First-principles data

Crystal & Space group & System & Method & Remark & Result & experiment \\
\hline
AuZn5 & P-62m & (10-10) surface, 8.2 Å film & vdW-DF-C09 & doubtful: it includes the strain energy of another functional's geometry & surface energy per unit area 1.76 J m-2 & - \\
trigonal Al$_3$B$_3$P$_4$As$_2$ & P3m1 & neutral missing As atom (VAs) (4-fold site), 48-atom supercell, elemental reference states & r²SCAN & - & formation energy E$_f$ 1.83 eV & - \\
monoclinic FrRbCu$_2$Te$_2$(010) slab & Cm & thickness t = 6.5 Å & GGA-PBEsol & - & ionization potential (IP) 3.81 eV & - \\
tetragonal Cu$_2$Al$_5$(101) slab & I4/mmm & thickness t = 8.3 Å & HSE & - & computed band gap E$_g$ 0.00 eV & - \\
rhombohedral V$_3$Mn$_2$Al$_2$ & R-3m & - & BLYP & doubtful & near-Fermi-level density of states (DOS, window half-width ≈ 0.4 eV) 0.837 states/eV per atom; spin polarization P close to the Fermi level -21.50 %; highest spin moment of any atom 1.282 Bohr magnetons & - \\
monoclinic HfTiVS$_4$Te$_2$ & Cm & - & r2SCAN+D3(BJ) & - & crystal density 5.312 g/cm^3; average nearest-neighbour interatomic distance 2.479 Å; cell length a 19.41 Å; cell parameter along the b axis 3.572 Å; cell length c 5.991 Å; angle between the a and c axes of the conventional cell 95.82 ° & - \\
hexagonal SrAuP(11-20) slab & P-6m2 & thickness t = 6.4 Å & GGA-PBEsol & - & near-Fermi-level density of states (DOS, window half-width ≈ 0.2 eV) 0.160 states/eV per atom & - \\
monoclinic Ta$_2$VO$_6$ & C2/m & neutral missing O atom (Va$_{\mathrm{O}}$) (next to 1 Ta), 36 atoms per supercell & r²SCAN & - & computed largest spacing between adjacent energy levels near the Fermi level 0.585 eV; computed electronic gap between occupied and empty levels 0.585 eV & - \\
rhombohedral Pt$_8$TeSe$_7$ & R3m & - & vdW-DF-cx & - & near-Fermi-level density of states (DOS, window half-width ≈ 0.4 eV) 0.498 states/eV per atom & - \\
tetragonal Ni$_2$B & I4/mcm & In atom occupying a B lattice site (InB), 1 out of 8 & r²SCAN & - & near-Fermi-level density of states (DOS, window half-width ≈ 0.4 eV) 0.686 states/eV per atom & - \\
cubic NbSi & P2$_1$3 & vanadium atom occupying a Nb lattice site, 1 out of 16 & r²SCAN & - & substitutional energy 0.31 eV & - \\
hexagonal SrZn$_5$ & P6/mmm & Pd atom occupying a Zn lattice site (PdZn) (6-fold site), 1 out of 30 & r²SCAN & - & near-Fermi-level density of states (DOS, window half-width ≈ 0.4 eV) 0.382 states/eV per atom & - \\
IrCuS3 & C2/m & - & r²SCAN & - & heat of formation -0.37 eV atom⁻¹ & - \\
MoIr$_8$ & - & (100) surface slab, parent-cubic {110} orientation, thickness of about 8 Å, with replacement of the outermost iridium by cobalt & r²SCAN & - & near-Fermi-level density of states (DOS, window half-width ≈ 0.2 eV) 1.000 states/eV per atom; spin polarization P close to the Fermi level -18.91 %; highest spin moment of any atom 2.132 Bohr magnetons & - \\
double perovskite La$_2$ZnTiO$_6$ & - & - & HSE & - & computed largest spacing between adjacent energy levels near the Fermi level 4.747 eV; computed electronic gap between occupied and empty levels 4.747 eV & band gap = 3.9 eV (powder, diffuse reflectance) \\
monoclinic InAl$_2$C & C2/m & - & GGA-PBEsol & - & cell volume per atom 15.8 Å³/atom & - \\